Relaxed structures from a DFT study of interstitial Mo in TiO2 (P42/mnm)

They can include metastable forms and reference structures, such as a clean host or a free molecule. Learned potentials proposed many of the starting structures, and made any amorphous part.

A periodic cell (MoO52Ti26, charge +3, net moment 1 μB), relaxed in DD-RSH-CAM:
79
Lattice="9.1927 0 -2.9531 0 4.5963 -8.8593 4.5963 9.1927 0" pbc="T T T"
Ti 6.872 6.965 -10.367
O 8.278 10.02 -10.354
O 10.14 12.913 -10.371
O 8.25 5.474 -10.287
O 10.112 8.367 -10.304
Ti 11.516 11.422 -10.294
Ti 4.892 4.545 -8.864
Mo 2.299 4.597 -8.852
O 6.007 6.029 -8.85
O 10.598 6.047 -8.863
O 1.237 6.256 -8.858
O 3.209 7.804 -8.853
O 7.797 7.796 -8.856
Ti 4.597 9.193 -8.853
O 5.988 10.583 -8.852
O 12.418 12.36 -8.862
Ti 9.25 4.654 -8.82
Ti 9.208 9.138 -8.814
O 10.596 10.618 -8.834
O 7.959 12.131 -8.846
O 1.032 3.787 -7.474
O 3.554 5.4 -7.484
O 8.318 5.49 -7.409
Ti 6.901 6.928 -7.373
O 5.507 8.318 -7.372
O 10.106 8.307 -7.37
O 3.706 10.065 -7.367
Ti 11.56 11.485 -7.388
O 5.554 3.728 -7.338
Ti 2.275 7.085 -7.315
O 8.289 10.009 -7.339
O 12.927 10.078 -7.344
Ti 6.935 11.307 -7.338
O 3.201 3.15 -5.914
O 7.798 3.192 -5.893
Ti 4.579 4.555 -5.872
Ti 9.121 4.583 -5.926
O 5.971 6.021 -5.924
O 10.599 6.029 -5.906
O 3.215 7.809 -5.885
O 7.79 7.76 -5.893
Ti 4.62 9.159 -5.905
Ti 9.268 9.21 -5.871
O 6.001 10.579 -5.879
O 10.593 10.598 -5.906
O 5.463 3.712 -4.455
O 10.1 3.781 -4.459
Ti 6.885 6.918 -4.482
O 12.836 10.061 -4.462
Ti 2.3 2.302 -4.425
Ti 6.832 2.304 -4.413
O 0.898 3.721 -4.438
O 3.701 5.481 -4.439
O 8.283 5.482 -4.428
Ti 2.311 6.87 -4.366
Ti 11.489 6.867 -4.429
O 5.497 8.308 -4.408
O 10.072 8.299 -4.39
O 8.299 10.068 -4.408
O 3.196 3.21 -2.967
O 7.793 3.172 -2.965
Ti 9.184 4.652 -2.983
O 5.982 5.981 -2.961
Ti 9.135 9.136 -2.978
Ti 4.623 9.235 -2.973
Ti 8.903 0.055 -2.935
O 1.399 1.446 -2.931
O 5.973 1.432 -2.937
Ti 4.577 4.631 -2.94
O 10.593 5.994 -2.94
O 7.792 7.743 -2.935
O 3.225 7.767 -2.921
O 12.382 7.762 -2.949
Ti 2.26 2.482 -1.509
O 5.491 3.725 -1.479
O 3.691 5.472 -1.474
Ti 6.922 6.704 -1.531
O 3.568 0.81 -1.372
O 5.642 8.391 -1.362

A periodic cell (MoO52Ti26, charge +3, net moment 3 μB), relaxed in DD-RSH-CAM:
79
Lattice="9.1927 0 -2.9531 0 4.5963 -8.8593 4.5963 9.1927 0" pbc="T T T"
Ti 6.893 7.006 -10.379
O 8.276 10.016 -10.351
O 10.168 12.902 -10.373
O 8.222 5.484 -10.285
O 10.114 8.37 -10.307
Ti 11.495 11.38 -10.281
Mo 2.3 4.597 -8.852
Ti 5.025 4.579 -8.858
Ti 9.282 4.648 -8.858
O 10.611 6.034 -8.879
O 1.228 6.252 -8.859
O 3.211 7.795 -8.857
O 7.815 7.814 -8.855
Ti 4.597 9.193 -8.853
O 12.404 12.349 -8.871
O 6.049 6.053 -8.847
Ti 9.215 9.135 -8.807
O 5.986 10.591 -8.848
O 10.596 10.606 -8.827
O 7.968 12.134 -8.847
O 0.954 3.818 -7.49
O 3.645 5.379 -7.487
O 8.321 5.502 -7.413
O 5.513 8.323 -7.373
O 10.107 8.305 -7.365
O 3.704 10.058 -7.366
Ti 11.599 11.472 -7.385
O 5.585 3.727 -7.329
Ti 6.947 6.96 -7.345
Ti 2.268 7.08 -7.34
O 8.293 10.007 -7.331
O 12.932 10.078 -7.348
Ti 6.956 11.295 -7.342
Ti 9.103 4.584 -5.952
O 3.19 3.161 -5.922
O 7.801 3.191 -5.895
Ti 4.556 4.576 -5.91
O 5.985 6.034 -5.924
O 10.594 6.021 -5.923
O 3.218 7.802 -5.89
O 7.795 7.769 -5.876
Ti 4.625 9.159 -5.891
O 6.003 10.585 -5.878
O 10.589 10.6 -5.904
Ti 9.286 9.208 -5.845
O 5.457 3.712 -4.451
O 10.097 3.783 -4.468
Ti 11.443 6.834 -4.456
Ti 6.867 6.894 -4.466
O 12.805 10.064 -4.47
Ti 2.3 2.301 -4.424
Ti 6.791 2.319 -4.415
O 0.893 3.718 -4.448
O 3.702 5.488 -4.449
O 8.283 5.486 -4.434
Ti 2.329 6.895 -4.381
O 5.495 8.303 -4.397
O 10.069 8.287 -4.386
O 8.304 10.072 -4.398
O 3.194 3.206 -2.968
O 7.793 3.184 -2.972
Ti 4.572 4.632 -2.954
Ti 9.176 4.655 -2.991
O 5.979 5.987 -2.956
O 12.34 7.737 -2.952
O 1.41 1.436 -2.923
O 5.986 1.442 -2.928
O 10.575 5.976 -2.943
O 3.211 7.756 -2.921
O 7.778 7.756 -2.919
Ti 9.105 9.141 -2.94
Ti 4.644 9.216 -2.936
Ti 13.365 9.212 -2.941
Ti 2.241 2.495 -1.504
O 5.492 3.732 -1.48
O 3.684 5.466 -1.473
Ti 6.929 6.709 -1.506
O 3.647 0.779 -1.356
O 5.552 8.411 -1.359

A periodic cell (MoO52Ti26, charge +4, net moment 2 μB), relaxed in HSE06 with forces of up to 0.20 eV/Å left:
79
Lattice="9.1927 0 -2.9531 0 4.5963 -8.8593 4.5963 9.1927 0" pbc="T T T"
Ti 6.812 7.139 -10.387
Ti 11.46 11.288 -10.402
O 10.043 8.366 -10.349
O 8.213 10.079 -10.343
O 10.202 13.043 -10.253
O 8.094 5.36 -10.177
Mo 4.248 4.649 -8.855
Ti 6.852 4.608 -8.86
Ti 9.562 4.631 -8.864
O 10.568 6.098 -8.857
O 5.816 6.171 -8.869
O 3.157 7.804 -8.889
O 7.758 7.808 -8.863
Ti 9.143 9.218 -8.87
Ti 4.515 9.263 -8.906
O 5.928 10.606 -8.854
O 10.52 10.617 -8.861
O 12.431 12.248 -8.858
O 7.716 12.362 -8.864
O 1.318 6.076 -8.837
O 5.611 3.846 -7.462
O 8.087 5.371 -7.542
Ti 2.241 7.029 -7.457
O 0.901 3.744 -7.423
Ti 11.504 6.999 -7.366
O 5.475 8.367 -7.374
O 10.068 8.357 -7.387
O 12.836 10.037 -7.359
O 3.63 10.054 -7.395
O 8.236 10.075 -7.376
O 3.576 5.517 -7.297
Ti 6.849 7.12 -7.312
Ti 11.493 11.281 -7.34
Ti 6.837 11.407 -7.319
O 3.166 3.181 -5.925
O 7.748 3.161 -5.925
Ti 9.07 4.54 -5.903
Ti 4.674 4.686 -5.88
O 5.961 6.07 -5.926
O 10.518 6.056 -5.946
O 3.175 7.835 -5.911
O 7.783 7.813 -5.894
Ti 4.59 9.139 -5.86
Ti 9.172 9.187 -5.921
O 5.942 10.628 -5.886
O 10.528 10.617 -5.887
O 9.999 3.743 -4.469
O 3.676 5.522 -4.463
O 8.229 5.5 -4.457
Ti 11.383 6.898 -4.528
Ti 2.366 2.322 -4.447
Ti 6.834 2.294 -4.415
O 5.451 3.741 -4.433
O 0.911 3.753 -4.392
O 5.473 8.327 -4.418
O 10.047 8.329 -4.424
O 8.277 10.097 -4.407
O 12.832 10.087 -4.41
Ti 6.88 6.907 -4.35
O 1.33 1.433 -2.962
O 3.145 3.221 -2.955
O 7.76 3.209 -2.969
Ti 4.435 4.599 -3.001
Ti 9.114 4.66 -2.964
O 5.939 6.047 -2.961
O 10.501 6.017 -2.976
Ti 13.602 9.11 -2.954
Ti 9.183 9.236 -2.979
O 5.952 1.469 -2.934
O 3.153 7.792 -2.939
O 7.775 7.779 -2.924
O 12.331 7.758 -2.934
Ti 4.645 9.231 -2.891
O 3.552 0.911 -1.573
Ti 2.126 2.309 -1.459
O 5.456 3.79 -1.503
O 3.627 5.503 -1.48
Ti 6.789 6.844 -1.491
O 5.421 8.318 -1.434
